- Cu3TmI3Cl3 (space group P-31m): HSE06 (remark: 4f levels left out) computed E_gap 3.0 eV
- SnBaSeS (space group P21/c): r2SCAN+rVV10 computed E_gap 1.7 eV
- Ca5Ge2Te2 (space group Cmce): HSE06 computed E_gap 1.5 eV
- CaSr2ONF (space group Pnma): HSE06 computed E_gap 3.0 eV
- Re3Mo2O2N8H5 (space group Cm): HSE06 computed E_gap 0.8 eV
- YSbCl3 (space group P-3): DD-r2SCANH with spin-orbit coupling computed E_gap 1.8 eV
- AgCu2Se2 (space group P-421m): r²SCAN computed E_gap 0.0 eV
- Hg3Ca3Sb4 (space group I-43d): HSE06 computed E_gap 0.6 eV
- BeHg2Br2Cl2 (space group C2): HSE06 computed E_gap 3.8 eV
- SrHf20S12 (space group P2/m): r²SCAN computed E_gap 0.0 eV
- 1T-iridium ditelluride: r2SCAN+rVV10 computed E_gap 0.0 eV [observed: IrTe2 (C2/m): band gap 0 eV (a metal, no gap)]
- Hg2Cd3SeS4 (space group I-4m2): G0W0 with spin-orbit coupling computed E_gap 1.0 eV
- cobalt(III) oxide (Co2O3) (space group Fddd): HSE06 computed E_gap 2.8 eV [observed: Co2O3 (phase not stated): band gap 1.8 eV (approximate value)]
- Hg11O4I2BrCl (space group P1): HSE06 computed E_gap 2.0 eV
- Mn7Ni17Sn8 (space group Fm-3m): r²SCAN computed E_gap 0.0 eV
- AlSb (space group P42/mnm): HSE06 with spin-orbit coupling computed E_gap 1.1 eV [observed: AlSb (F-43m): band gap 1.62 eV (300 K)]